DFT results

Within GGA-PBE, HgIn (R-3m, no. 166) is found to have a unit cell dimension a of 3.679 Å, a c lattice constant of 13.93 Å, a ρ_calc of 9.623 g/cc and an average nearest-neighbour interatomic distance of 3.147 Å. As measured, HgIn (R-3m) has a = 3.572, c = 13.168 Å (diffraction).
Within PET-OMat-S (machine-learned potential), BiScAl2O6 (I-42m, no. 121) (under 4 GPa pressure) is found to have a cell volume per atom of 10.1 Å³/atom.
Ca4IBr7 (Cm, no. 8) was studied in TPSS, where its harmonic average of the effective mass of holes over crystal directions equals 1.637 m₀.
Within PBE+U, HgCoMn4O8 (F-43m, no. 216) is found to have a cell volume per atom of 12.1 Å³/atom.